Relaxed structures from a DFT study of interstitial Mn in HfO2 (Pca21)

They can include metastable forms and reference structures, such as a clean host or a free molecule. Learned potentials proposed many of the starting structures, and made any amorphous part.

A periodic cell (Hf64MnO128, charge +2, atomic moments summing to 1 μB), relaxed in r2SCAN:
193
Lattice="0 10.0601 10.1175 0 10.0601 -10.1175 -10.4923 10.0601 0" pbc="T T T"
O -3.815 14.906 -8.85
O -1.078 10.175 -8.818
O -6.432 15.29 -8.849
O -1.91 12.897 -8.326
O -7.121 17.939 -8.306
Hf -5.406 13.919 -7.582
Hf -8.019 16.262 -7.578
Hf -0.247 8.795 -7.471
Hf -2.794 11.253 -7.546
O -9.334 19.967 -6.371
O -1.464 10.222 -6.282
O -4.033 14.911 -6.319
O -6.658 15.285 -6.319
O -3.344 12.238 -5.765
O -5.948 12.922 -5.775
O -0.738 12.91 -5.782
O -8.605 17.292 -5.808
O -3.334 17.28 -5.79
O -5.951 17.932 -5.779
O -0.744 7.852 -5.738
O -8.636 22.337 -5.656
Hf -7.684 13.911 -5.054
Hf -2.498 8.871 -5.018
Hf -5.083 11.241 -5.046
Hf -2.455 13.925 -5.046
Hf -10.307 16.232 -5.035
Hf -5.065 16.259 -5.046
Hf -7.688 18.932 -5.049
Hf -10.378 21.302 -5.016
O -1.195 5.215 -3.782
O -3.847 9.874 -3.783
O -6.464 10.248 -3.773
O -1.225 10.236 -3.775
O -9.066 14.906 -3.793
O -3.839 14.891 -3.78
O -6.443 15.266 -3.794
O -1.213 15.276 -3.787
O -9.082 19.93 -3.822
O -3.828 19.933 -3.786
O -6.448 20.311 -3.806
O -9.078 24.96 -3.787
O -7.145 12.91 -3.251
O -1.896 12.907 -3.267
O -9.767 17.269 -3.256
O -7.146 17.952 -3.265
O -7.146 22.981 -3.255
O -1.911 7.889 -3.225
O -4.529 12.228 -3.232
O -4.532 17.264 -3.245
O -1.919 17.944 -3.244
O -9.804 22.271 -3.206
Hf -8.074 11.217 -2.619
Hf -0.166 3.856 -2.519
Hf -2.778 6.205 -2.511
Hf -5.404 8.873 -2.526
Hf -0.151 8.893 -2.524
Hf -2.76 11.228 -2.545
Hf -5.405 13.906 -2.534
Hf -0.161 13.912 -2.513
Hf -8.033 16.291 -2.54
Hf -2.794 16.265 -2.524
Hf -5.397 18.962 -2.523
Hf -8.03 21.294 -2.533
O -1.396 5.218 -1.26
O -3.99 9.848 -1.262
O -1.383 10.261 -1.254
O -9.272 14.935 -1.269
O -4.04 14.889 -1.25
O -6.619 15.299 -1.288
O -1.4 15.293 -1.263
O -9.254 19.928 -1.275
O -4.025 19.932 -1.254
O -6.64 20.315 -1.273
O -9.27 24.964 -1.264
O -6.757 10.273 -1.232
O -5.926 7.872 -0.75
O -8.588 12.348 -0.782
O -3.239 12.288 -0.775
O -8.579 27.311 -0.76
O -0.681 2.864 -0.718
O -3.3 7.197 -0.712
O -0.662 7.891 -0.726
O -0.664 12.944 -0.7
O -8.541 17.258 -0.715
O -3.309 17.262 -0.713
O -0.704 17.944 -0.726
O -5.93 17.952 -0.725
O -8.54 22.296 -0.725
O -3.32 22.307 -0.727
O -5.931 22.986 -0.71
O -6.013 12.821 -0.649
Hf -2.44 3.857 0.006
Hf -5.041 6.188 0.003
Hf -7.648 8.756 0.023
Hf -2.385 8.866 0.012
Hf -10.343 11.244 0.033
Hf -2.402 13.955 0.012
Hf -7.707 14.107 -0.029
Hf -10.314 16.282 0.017
Hf -5.038 16.291 0.005
Hf -2.428 18.944 0.018
Hf -7.671 18.956 0.002
Hf -10.281 21.302 0.003
Hf -5.05 21.302 0.013
Hf -7.682 23.978 0.008
Hf -10.312 26.327 -0.011
Hf -4.792 11.24 0.056
Mn -7.273 11.467 0.25
O -8.69 10.211 1.104
O -6.178 10.166 1.195
O -1.195 5.215 1.268
O -3.644 9.916 1.297
O -1.112 10.245 1.285
O -9.059 14.928 1.277
O -3.81 14.909 1.273
O -6.441 15.267 1.259
O -1.177 15.303 1.278
O -9.023 19.948 1.261
O -3.769 19.955 1.28
O -6.411 20.304 1.267
O -9.06 25.004 1.268
O -7.18 12.832 1.685
O -9.716 27.442 1.735
O -4.5 7.223 1.784
O -1.867 7.867 1.805
O -4.451 12.273 1.826
O -1.874 12.93 1.799
O -9.759 17.273 1.808
O -4.528 17.265 1.812
O -7.142 17.947 1.814
O -1.926 17.921 1.833
O -9.747 22.314 1.809
O -4.529 22.297 1.824
O -7.146 22.99 1.814
O -9.81 12.264 1.866
Hf -2.777 6.209 2.535
Hf -0.135 8.885 2.541
Hf -5.384 13.928 2.528
Hf -0.147 13.917 2.534
Hf -2.792 16.245 2.55
Hf -5.4 18.95 2.539
Hf -8.016 21.302 2.535
Hf -0.182 3.873 2.553
Hf -5.353 8.866 2.569
Hf -2.703 11.263 2.588
Hf -8.033 16.295 2.557
Hf -8.086 11.322 2.755
O -1.418 5.223 3.804
O -4.025 9.892 3.807
O -6.67 10.217 3.782
O -1.39 10.236 3.821
O -9.279 14.906 3.804
O -4.043 14.883 3.796
O -6.644 15.269 3.783
O -1.407 15.271 3.808
O -9.265 19.936 3.787
O -4.056 19.934 3.813
O -6.652 20.309 3.805
O -9.27 24.97 3.796
O -6.014 12.859 4.245
O -0.71 12.902 4.322
O -3.337 17.249 4.343
O -8.571 17.261 4.348
O -5.952 17.939 4.337
O -0.699 7.885 4.35
O -3.324 12.245 4.37
O -8.569 22.29 4.353
Hf -2.44 8.877 5.083
Hf -5.061 11.238 5.068
Hf -2.439 13.916 5.084
Hf -7.682 13.961 5.091
Hf -10.329 16.268 5.078
Hf -5.068 16.265 5.064
Hf -7.683 18.939 5.055
Hf -10.32 21.286 5.051
O -1.203 10.255 6.345
O -3.822 14.917 6.326
O -6.445 15.277 6.32
O -9.086 19.917 6.296
O -9.781 22.301 6.848
O -4.532 12.242 6.859
O -1.903 12.924 6.882
O -9.781 17.265 6.872
O -4.525 17.285 6.859
O -7.149 17.947 6.867
Hf -0.17 8.888 7.605
Hf -2.786 11.233 7.599
Hf -5.406 13.913 7.608
Hf -8.034 16.258 7.581
O -9.332 19.986 8.832
O -1.43 10.263 8.889
O -4.02 14.904 8.853
O -6.649 15.28 8.851

A periodic cell (Hf64MnO128, charge +4, atomic moments summing to 2.9 μB), relaxed in r2SCAN:
193
Lattice="0 10.0601 10.1175 0 10.0601 -10.1175 -10.4923 10.0601 0" pbc="T T T"
O -6.463 15.291 -8.852
O -0.976 10.239 -8.798
O -3.814 14.859 -8.834
O -7.142 17.926 -8.326
O -1.86 12.659 -8.181
Hf -5.49 13.979 -7.565
Hf -8.037 16.254 -7.615
Hf -0.166 8.648 -7.522
Hf -3.274 11.251 -7.502
Mn -0.629 11.425 -7.396
O -9.807 20.406 -6.554
O -1.745 10.243 -6.466
O -4.064 14.904 -6.312
O -6.7 15.305 -6.304
O -6.821 20.194 -6.276
O -0.655 12.73 -6.018
O -8.713 17.481 -5.953
O -0.768 7.9 -5.758
O -6.003 12.927 -5.788
O -3.335 17.252 -5.782
O -5.948 17.893 -5.752
O -3.466 12.287 -5.748
O -8.555 22.316 -5.685
Hf -7.724 13.902 -5.05
Hf -2.505 13.929 -5.053
Hf -2.527 8.866 -5.021
Hf -5.202 11.271 -4.955
Hf -10.343 16.245 -5.039
Hf -5.071 16.233 -5.03
Hf -7.605 18.82 -4.915
Hf -10.279 21.463 -4.693
O -9.015 20.002 -3.895
O -1.194 5.216 -3.785
O -3.833 9.891 -3.777
O -1.18 10.171 -3.845
O -9.088 14.907 -3.79
O -3.807 14.857 -3.786
O -1.23 15.246 -3.804
O -6.454 15.255 -3.776
O -3.799 19.917 -3.769
O -9.075 24.945 -3.781
O -6.477 10.217 -3.745
O -6.385 20.254 -3.744
O -1.725 12.759 -3.472
O -1.912 7.861 -3.27
O -7.14 12.875 -3.275
O -9.713 17.307 -3.321
O -1.901 17.921 -3.258
O -7.099 22.947 -3.266
O -4.51 12.247 -3.211
O -4.515 17.228 -3.247
O -7.104 17.887 -3.194
O -9.669 22.345 -3.047
Hf -0.174 3.832 -2.518
Hf -2.793 6.195 -2.526
Hf -0.171 8.846 -2.528
Hf -5.417 8.856 -2.495
Hf -8.029 11.205 -2.536
Hf -2.793 11.222 -2.519
Hf -5.422 13.907 -2.491
Hf -0.171 13.979 -2.475
Hf -8.042 16.211 -2.494
Hf -2.79 16.258 -2.521
Hf -5.341 18.906 -2.483
Hf -7.931 21.286 -2.474
O -1.417 5.198 -1.27
O -4.018 9.862 -1.259
O -1.395 10.236 -1.296
O -9.287 14.894 -1.256
O -4.035 14.912 -1.262
O -6.659 15.266 -1.251
O -1.41 15.259 -1.27
O -9.25 19.908 -1.321
O -3.997 19.912 -1.251
O -9.26 24.937 -1.255
O -6.652 10.245 -1.229
O -6.615 20.273 -1.244
O -0.71 7.869 -0.761
O -3.315 12.238 -0.752
O -5.969 22.941 -0.756
O -0.718 2.836 -0.701
O -3.327 7.188 -0.724
O -5.933 7.867 -0.719
O -8.57 12.238 -0.738
O -5.953 12.911 -0.704
O -0.716 12.905 -0.741
O -8.592 17.25 -0.724
O -3.325 17.276 -0.727
O -5.944 17.934 -0.69
O -0.717 17.927 -0.724
O -8.526 22.234 -0.652
O -3.337 22.27 -0.699
O -8.565 27.31 -0.725
Hf -2.478 3.851 -0.053
Hf -10.247 11.194 -0.13
Hf -5.06 6.194 0.001
Hf -7.675 8.87 0.023
Hf -2.457 8.889 0.002
Hf -5.063 11.217 0.014
Hf -7.678 13.909 0.004
Hf -2.451 13.894 0.035
Hf -5.079 16.25 0.02
Hf -10.325 16.28 -0.012
Hf -7.71 18.936 -0.002
Hf -2.448 18.903 0.006
Hf -10.314 21.276 -0.011
Hf -5.112 21.262 -0.045
Hf -7.696 23.949 0.021
Hf -10.311 26.293 -0.025
O -1.25 5.17 1.236
O -8.948 9.959 1.247
O -1.214 10.234 1.247
O -9.099 19.902 1.245
O -3.818 9.854 1.28
O -6.392 10.255 1.323
O -9.076 14.903 1.269
O -3.837 14.896 1.268
O -6.461 15.267 1.273
O -1.208 15.276 1.265
O -3.872 19.9 1.27
O -6.476 20.306 1.278
O -9.084 24.946 1.265
O -4.678 22.372 1.722
O -9.753 27.291 1.718
O -4.545 7.179 1.814
O -1.917 7.854 1.783
O -4.529 12.247 1.788
O -9.821 12.317 1.788
O -7.198 12.912 1.809
O -1.922 12.917 1.822
O -9.819 17.217 1.82
O -4.545 17.254 1.812
O -7.205 17.935 1.801
O -1.9 17.942 1.803
O -9.818 22.279 1.8
O -7.207 23.006 1.845
Hf -0.114 4.084 2.506
Hf -2.829 6.221 2.536
Hf -0.189 8.879 2.527
Hf -2.808 11.231 2.544
Hf -5.414 13.904 2.536
Hf -0.171 13.904 2.54
Hf -2.818 16.232 2.535
Hf -5.502 18.886 2.545
Hf -8.077 21.289 2.528
Hf -5.426 8.862 2.55
Hf -7.972 11.241 2.586
Hf -8.03 16.269 2.554
O -1.422 5.143 3.785
O -4.104 9.886 3.817
O -1.452 10.226 3.797
O -9.298 14.926 3.818
O -4.043 14.9 3.794
O -6.664 15.256 3.801
O -1.427 15.296 3.805
O -9.334 19.937 3.785
O -6.762 20.305 3.833
O -9.293 25.027 3.804
O -4.257 19.974 3.853
O -0.729 7.86 4.333
O -5.96 12.861 4.296
O -0.713 12.926 4.348
O -8.602 17.262 4.336
O -3.368 17.29 4.308
O -6.008 17.905 4.324
O -8.62 22.311 4.333
O -3.331 12.228 4.356
Hf -2.462 8.878 5.068
Hf -5.059 11.244 5.114
Hf -7.66 13.918 5.093
Hf -2.45 13.905 5.069
Hf -10.318 16.3 5.107
Hf -5.082 16.256 5.066
Hf -7.735 18.933 5.072
Hf -10.337 21.289 5.064
O -1.208 10.237 6.341
O -3.825 14.902 6.327
O -6.436 15.267 6.336
O -9.093 19.924 6.315
O -4.523 17.272 6.85
O -4.506 12.222 6.884
O -1.912 12.916 6.884
O -9.779 17.242 6.883
O -7.158 17.928 6.874
O -9.781 22.274 6.896
Hf -0.177 8.862 7.583
Hf -2.77 11.225 7.602
Hf -5.4 13.911 7.6
Hf -8.008 16.256 7.611
O -9.256 19.889 8.818
O -1.387 10.236 8.896
O -4.008 14.87 8.866
O -6.632 15.259 8.861

A periodic cell (Hf32MnO64, charge +5, atomic moments summing to 2 μB), relaxed in r2SCAN with forces of up to 0.14 eV/Å left:
97
Lattice="10.4923 0 0 5.2462 -10.0601 0 5.2462 0 -10.1175" pbc="T T T"
Hf 10.638 -8.826 -10.094
Hf 13.248 -6.219 -10.08
Hf 18.521 -6.171 -10.083
Hf 10.648 -3.867 -10.074
Hf 15.898 -3.922 -10.073
Hf 15.847 -8.831 -10.037
Hf 13.181 -1.174 -10.042
O 14.462 -9.867 -8.878
O 19.729 -9.851 -8.907
O 17.121 -5.217 -8.857
O 6.628 -0.179 -8.854
O 11.899 -5.19 -8.846
O 9.266 -4.86 -8.846
O 14.487 -4.804 -8.832
O 11.851 -0.174 -8.762
O 11.213 -7.863 -8.361
O 6.011 -2.84 -8.39
O 16.443 -7.886 -8.253
O 8.589 -7.216 -8.311
O 13.841 -7.216 -8.342
O 11.217 -2.836 -8.308
O 8.57 -2.19 -8.336
O 13.791 -2.118 -8.226
Hf 5.116 -1.153 -7.669
Hf 10.263 -1.152 -7.698
Hf 12.943 -8.886 -7.59
Hf 18.22 -8.864 -7.583
Hf 10.335 -6.222 -7.601
Hf 15.552 -6.184 -7.612
Hf 7.696 -3.863 -7.577
Hf 12.969 -3.837 -7.605
O 14.279 -9.888 -6.329
O 9.15 -9.842 -6.337
O 6.476 -5.256 -6.332
O 11.748 -5.201 -6.349
O 9.091 -4.885 -6.328
O 14.318 -4.792 -6.301
O 6.458 -0.206 -6.297
O 11.548 -0.258 -6.22
O 4.695 -2.274 -5.902
O 7.154 -7.946 -5.776
O 12.423 -7.842 -5.844
O 9.816 -7.194 -5.778
O 15.017 -7.139 -5.845
O 7.237 -2.907 -5.782
O 9.821 -2.27 -5.817
O 12.356 -2.681 -5.596
Hf 15.874 -8.709 -5.063
Hf 8.051 -6.268 -5.061
Hf 13.307 -6.193 -5.073
Hf 10.592 -4.116 -5.089
Hf 5.474 -3.947 -5.063
Hf 7.993 -1.173 -5.083
Hf 10.78 -8.822 -5.035
Hf 3.298 -1.207 -5.001
Mn 11.13 -1.423 -4.832
O 9.824 -0.344 -4.01
O 9.606 -9.995 -3.762
O 6.659 -5.301 -3.781
O 11.917 -5.17 -3.799
O 9.264 -4.905 -3.769
O 14.573 -4.933 -3.78
O 12.269 -0.341 -3.821
O 6.981 -0.078 -3.729
O 11.01 -2.725 -3.478
O 13.94 -7.388 -3.411
O 5.979 -7.974 -3.27
O 8.621 -7.279 -3.29
O 6.091 -2.804 -3.332
O 3.545 -2.321 -3.257
O 11.258 -7.819 -3.241
O 8.527 -2.275 -3.203
Hf 7.737 -8.884 -2.494
Hf 5.088 -6.271 -2.525
Hf 10.307 -6.23 -2.471
Hf 7.646 -4 -2.475
Hf 13.008 -3.9 -2.53
Hf 12.91 -8.757 -2.359
Hf 5.181 -1.241 -2.358
Hf 10.369 -1.318 -2.107
O 14.28 -9.975 -1.359
O 9.04 -9.921 -1.267
O 11.717 -5.191 -1.27
O 3.807 -4.841 -1.266
O 6.406 -5.233 -1.245
O 9.059 -4.856 -1.236
O 1.183 -0.092 -1.235
O 6.408 -0.12 -1.157
O 12.156 -2.665 -1.026
O 7.119 -7.838 -0.779
O 4.426 -7.263 -0.807
O 7.051 -2.802 -0.794
O 9.741 -7.206 -0.728
O 4.442 -2.217 -0.673
O 12.333 -7.829 -0.645
O 9.64 -2.244 -0.527
Hf 2.74 -1.174 -0.007

A periodic cell (Hf64MnO128, charge +5, atomic moments summing to 2 μB), relaxed in r2SCAN:
193
Lattice="0 10.0601 10.1175 0 10.0601 -10.1175 -10.4923 10.0601 0" pbc="T T T"
O -1.232 10.267 -8.875
O -3.851 14.903 -8.837
O -6.475 15.29 -8.83
O -9.098 19.922 -8.794
O -1.915 12.91 -8.3
O -7.152 17.946 -8.279
Hf -0.227 8.904 -7.708
Hf -2.807 11.232 -7.563
Hf -5.417 13.907 -7.578
Hf -8.003 16.24 -7.629
O -1.497 10.183 -6.32
O -4.019 14.874 -6.312
O -6.668 15.298 -6.297
O -9.469 19.884 -6.239
O -5.824 17.851 -5.86
O -0.68 7.778 -5.802
O -3.339 12.236 -5.788
O -5.938 12.917 -5.769
O -0.725 12.94 -5.847
O -8.585 22.259 -5.777
O -3.28 17.22 -5.744
O -8.644 17.465 -5.615
Hf -2.45 13.912 -5.077
Hf -10.375 16 -5.081
Hf -2.516 8.871 -5.022
Hf -5.053 11.242 -5.032
Hf -7.653 13.878 -5.044
Hf -4.998 16.19 -5.028
Hf -7.235 18.918 -4.976
Hf -10.331 21.488 -5.011
Mn -9.878 18.708 -4.842
O -0.695 9.732 -4.006
O -8.766 19.855 -3.866
O -1.195 5.167 -3.759
O -6.385 10.209 -3.77
O -9.067 14.949 -3.795
O -3.784 14.857 -3.764
O -6.417 15.249 -3.775
O -1.184 15.205 -3.778
O -3.717 19.918 -3.755
O -9.063 24.911 -3.779
O -3.664 9.96 -3.737
O -6.235 20.239 -3.739
O -9.901 17.408 -3.476
O -1.79 12.703 -3.398
O -4.471 17.239 -3.259
O -7.124 22.927 -3.277
O -1.991 7.826 -3.177
O -4.541 12.259 -3.217
O -7.15 12.908 -3.242
O -7.02 17.856 -3.231
O -1.839 17.899 -3.25
O -9.738 22.236 -3.234
Hf -0.166 3.796 -2.472
Hf -2.819 6.132 -2.477
Hf -8.028 11.232 -2.508
Hf -5.412 13.923 -2.494
Hf -0.148 13.9 -2.511
Hf -7.979 16.226 -2.521
Hf -2.764 16.252 -2.511
Hf -7.972 21.299 -2.478
Hf -5.418 8.909 -2.448
Hf -2.873 11.345 -2.375
Hf -5.296 18.881 -2.42
Hf -0.161 8.723 -2.131
O -1.475 10.145 -1.361
O -9.258 14.918 -1.263
O -1.396 15.253 -1.254
O -9.309 20.007 -1.264
O -9.289 24.943 -1.257
O -1.416 5.203 -1.241
O -4.098 9.915 -1.2
O -6.689 10.243 -1.237
O -4.033 14.909 -1.237
O -6.681 15.305 -1.249
O -4.015 19.941 -1.214
O -6.662 20.262 -1.243
O -8.784 17.429 -0.97
O -0.77 12.856 -0.78
O -0.709 2.853 -0.698
O -3.388 7.21 -0.743
O -5.982 7.882 -0.705
O -8.588 12.242 -0.717
O -3.381 12.276 -0.659
O -5.972 12.934 -0.708
O -3.357 17.292 -0.746
O -5.99 17.904 -0.679
O -0.709 17.942 -0.687
O -8.578 22.311 -0.739
O -3.329 22.29 -0.708
O -5.967 22.941 -0.737
O -8.578 27.307 -0.714
O -0.826 7.803 -0.53
Hf -2.479 3.836 0.04
Hf -5.085 6.193 0.02
Hf -7.717 8.869 0.028
Hf -10.311 11.241 0.011
Hf -7.697 13.904 0.015
Hf -2.444 13.951 0.041
Hf -5.066 16.25 0.044
Hf -7.696 18.942 0.025
Hf -2.462 18.953 0.001
Hf -10.319 21.332 0.038
Hf -5.067 21.302 0.038
Hf -7.689 23.962 0.019
Hf -10.312 26.324 0.015
Hf -2.552 8.866 0.062
Hf -5.139 11.263 0.064
Hf -10.314 16.182 0.06
O -1.23 10.247 1.218
O -1.222 5.221 1.279
O -3.864 9.888 1.295
O -6.486 10.245 1.284
O -9.074 14.899 1.267
O -3.827 14.894 1.286
O -6.453 15.251 1.276
O -1.204 15.272 1.28
O -9.083 19.929 1.26
O -3.838 19.912 1.306
O -6.466 20.296 1.274
O -9.071 24.965 1.262
O -4.511 7.224 1.774
O -9.769 12.226 1.824
O -4.536 12.227 1.849
O -7.155 12.885 1.809
O -1.887 12.903 1.804
O -9.756 17.261 1.781
O -4.527 17.251 1.829
O -7.16 17.921 1.784
O -1.915 17.929 1.809
O -9.764 22.298 1.787
O -4.546 22.291 1.815
O -7.151 22.972 1.813
O -9.764 27.325 1.833
O -1.948 7.92 1.878
Hf -0.171 3.866 2.513
Hf -5.37 8.898 2.495
Hf -0.164 8.882 2.525
Hf -2.77 11.22 2.538
Hf -8.026 11.256 2.539
Hf -0.165 13.885 2.524
Hf -2.805 16.25 2.54
Hf -5.415 18.946 2.543
Hf -8.019 21.277 2.543
Hf -2.787 6.213 2.559
Hf -5.405 13.907 2.554
Hf -8.026 16.259 2.564
O -1.395 5.217 3.799
O -4.002 9.85 3.815
O -6.605 10.262 3.804
O -1.376 10.255 3.785
O -9.271 14.882 3.798
O -4.026 14.893 3.804
O -1.412 15.248 3.804
O -6.645 15.261 3.806
O -9.261 19.92 3.795
O -6.653 20.304 3.809
O -9.233 24.975 3.77
O -4.073 19.905 3.853
O -0.664 7.873 4.327
O -3.282 12.224 4.332
O -5.94 12.901 4.347
O -8.562 17.245 4.349
O -3.302 17.248 4.348
O -5.959 17.912 4.32
O -8.56 22.297 4.329
O -0.666 12.939 4.357
Hf -5.082 16.242 5.048
Hf -2.402 8.869 5.063
Hf -4.981 11.262 5.078
Hf -7.666 13.911 5.065
Hf -2.457 13.882 5.092
Hf -10.312 16.248 5.062
Hf -7.681 18.94 5.054
Hf -10.293 21.284 5.065
O -1.137 10.221 6.325
O -3.833 14.907 6.333
O -6.445 15.257 6.332
O -9.018 19.921 6.346
O -4.543 17.319 6.833
O -4.479 12.249 6.855
O -1.887 12.896 6.874
O -9.737 17.253 6.873
O -7.124 17.893 6.873
O -9.76 22.292 6.874
Hf -0.141 8.886 7.613
Hf -2.753 11.224 7.612
Hf -5.405 13.888 7.602
Hf -8.039 16.205 7.615
O -1.395 10.232 8.853
O -4.053 14.886 8.872
O -6.659 15.252 8.87
O -9.277 19.927 8.891

A periodic cell (Hf32MnO64, charge +5, atomic moments summing to 2 μB), relaxed in r2SCAN with forces of up to 0.25 eV/Å left:
97
Lattice="10.4923 0 0 5.2462 -10.0601 0 5.2462 0 -10.1175" pbc="T T T"
Mn 9.508 -6.114 -10.072
Hf 8.131 -1.195 -10.109
Hf 17.105 -6.281 -9.979
Hf 13.456 -6.299 -9.894
Hf 10.852 -3.492 -9.84
Hf 15.958 -3.5 -9.773
O 15.237 -5.292 -9.011
O 12.484 -4.848 -8.882
O 12.053 -0.035 -8.864
O 14.612 -9.91 -8.82
O 19.874 -9.888 -8.826
O 8.635 -7.13 -8.771
O 9.924 -5.015 -8.764
O 7.152 -4.769 -8.814
O 6.778 -0.101 -8.838
O 11.309 -7.686 -8.55
O 8.995 -2.401 -8.564
O 14.261 -2.449 -8.605
O 16.561 -7.699 -8.526
O 11.6 -2.496 -8.271
O 6.29 -2.519 -8.214
O 13.961 -7.272 -8.119
Hf 18.284 -8.753 -7.648
Hf 12.932 -8.852 -7.539
Hf 5.094 -1.075 -7.49
Hf 10.369 -1.075 -7.511
Hf 7.854 -3.62 -7.365
Hf 13.114 -3.638 -7.372
Hf 10.545 -6.357 -7.25
Hf 15.652 -6.391 -7.194
O 8.992 -9.9 -6.326
O 14.283 -9.837 -6.299
O 6.434 -5.046 -6.252
O 11.715 -5.04 -6.286
O 9.103 -4.935 -6.331
O 14.325 -4.917 -6.288
O 11.699 -0.055 -6.322
O 6.404 -0.046 -6.273
O 17.314 -7.596 -6.113
O 12.059 -7.589 -6.006
O 9.437 -7.414 -5.982
O 4.313 -2.3 -5.976
O 9.572 -2.264 -5.983
O 7.017 -2.712 -5.687
O 12.251 -2.711 -5.746
O 14.831 -7.254 -5.557
Hf 7.924 -6.147 -5.074
Hf 15.878 -8.911 -5.005
Hf 10.558 -8.847 -4.958
Hf 13.158 -6.136 -4.971
Hf 5.33 -3.792 -4.999
Hf 10.588 -3.782 -5.033
Hf 7.984 -1.089 -4.997
Hf 13.222 -1.121 -5.003
O 9.239 -9.894 -3.785
O 14.501 -9.845 -3.785
O 9.165 -4.774 -3.847
O 6.604 -0.13 -3.789
O 11.866 -0.145 -3.788
O 6.57 -5.217 -3.712
O 11.77 -5.198 -3.737
O 14.401 -4.784 -3.688
O 6.033 -7.855 -3.353
O 8.588 -7.276 -3.447
O 11.175 -7.803 -3.318
O 13.769 -7.205 -3.258
O 5.944 -2.825 -3.288
O 11.195 -2.795 -3.308
O 3.299 -2.196 -3.288
O 8.613 -2.154 -3.336
Hf 5.033 -6.256 -2.713
Hf 10.126 -6.137 -2.573
Hf 7.683 -3.767 -2.576
Hf 5.048 -1.2 -2.554
Hf 7.72 -8.868 -2.512
Hf 12.92 -8.874 -2.508
Hf 12.771 -3.79 -2.468
Hf 10.317 -1.136 -2.538
O 8.528 -5.207 -1.426
O 9.126 -9.883 -1.257
O 14.36 -9.889 -1.259
O 11.195 -4.901 -1.264
O 6.494 -0.314 -1.276
O 1.275 -0.211 -1.275
O 4.668 -7.449 -0.984
O 13.55 -5.449 -0.952
O 5.538 -5.161 -1.018
O 4.524 -2.241 -0.853
O 9.768 -2.207 -0.878
O 12.378 -7.985 -0.804
O 7.265 -7.856 -0.762
O 7.196 -2.847 -0.798
O 9.986 -7.217 -0.705
O 1.91 -2.783 -0.723
Hf 10.702 -9.066 -0.062
Hf 5.547 -9.014 0.001
Hf 8.119 -1.177 -0.028

A periodic cell (Hf32MnO64, charge +5, net moment 2 μB), relaxed in HSE06 with forces of up to 0.16 eV/Å left:
97
Lattice="10.4923 0 0 5.2462 -10.0601 0 5.2462 0 -10.1175" pbc="T T T"
Hf 13.316 -6.229 -10.113
Hf 13.286 -1.222 -10.111
O 11.915 -5.205 -8.868
O 9.252 -4.887 -8.88
O 14.522 -4.83 -8.865
O 6.73 -0.2 -8.866
O 11.856 -0.247 -8.851
O 14.55 -9.879 -8.818
O 17.181 -5.289 -8.834
O 19.96 -9.832 -8.734
O 11.181 -7.832 -8.354
O 16.334 -7.799 -8.449
O 5.991 -2.951 -8.38
O 8.586 -2.231 -8.368
O 13.771 -7.178 -8.318
O 11.182 -2.902 -8.305
O 13.854 -2.132 -8.298
O 8.672 -7.415 -8.11
Hf 13.016 -8.925 -7.64
Hf 15.536 -6.14 -7.59
Hf 10.421 -5.976 -7.628
Hf 7.706 -3.891 -7.609
Hf 12.959 -3.817 -7.604
Hf 5.142 -1.389 -7.571
Hf 10.24 -1.261 -7.554
Hf 17.71 -8.876 -7.502
Mn 9.893 -8.669 -7.368
O 11.181 -9.739 -6.556
O 8.761 -9.723 -6.329
O 11.772 -5.197 -6.308
O 6.46 -5.144 -6.31
O 9.113 -4.913 -6.324
O 14.367 -4.75 -6.314
O 11.393 -0.075 -6.265
O 14.011 -9.971 -6.245
O 10.045 -7.366 -6.036
O 7.031 -2.666 -5.967
O 14.92 -7.238 -5.888
O 17.473 -7.764 -5.775
O 12.366 -2.804 -5.835
O 9.733 -2.264 -5.771
O 4.518 -2.098 -5.776
O 12.402 -7.821 -5.694
Hf 7.991 -6.174 -5.06
Hf 5.425 -3.808 -5.057
Hf 13.388 -6.078 -5.024
Hf 10.699 -3.865 -5.013
Hf 13.238 -1.195 -5.017
Hf 15.79 -8.777 -4.87
Hf 8.087 -1.315 -4.898
Hf 10.586 -8.766 -4.631
O 6.692 -0.124 -3.879
O 6.701 -5.24 -3.797
O 11.947 -5.238 -3.772
O 9.281 -4.899 -3.794
O 14.588 -4.862 -3.775
O 11.939 -0.164 -3.779
O 9.295 -10.006 -3.745
O 14.58 -9.975 -3.696
O 8.886 -7.449 -3.6
O 14.005 -7.345 -3.402
O 11.258 -2.889 -3.267
O 6.083 -2.835 -3.33
O 3.384 -2.255 -3.312
O 6.097 -7.855 -3.196
O 8.663 -2.25 -3.181
O 11.375 -7.85 -3.06
Hf 7.78 -8.924 -2.528
Hf 13.066 -8.929 -2.466
Hf 5.113 -6.215 -2.482
Hf 10.364 -6.171 -2.494
Hf 7.739 -3.911 -2.491
Hf 12.999 -3.873 -2.496
Hf 5.117 -1.265 -2.509
Hf 10.407 -1.248 -2.469
O 9.142 -9.917 -1.255
O 6.499 -5.232 -1.262
O 3.86 -4.909 -1.261
O 9.139 -4.876 -1.27
O 1.307 -0.228 -1.29
O 6.531 -0.249 -1.31
O 14.408 -9.913 -1.18
O 11.768 -5.29 -1.245
O 9.741 -7.263 -0.826
O 1.924 -2.883 -0.754
O 4.545 -2.234 -0.778
O 12.467 -7.974 -0.657
O 7.193 -7.908 -0.741
O 4.54 -7.254 -0.732
O 7.177 -2.88 -0.71
O 9.81 -2.198 -0.671
Hf 5.495 -8.943 -0.114
Hf 10.657 -8.938 -0.077
Hf 13.279 -6.256 -0.013
Hf 5.427 -3.87 -0.016
Hf 10.697 -3.902 -0.03
Hf 2.819 -1.209 -0.007
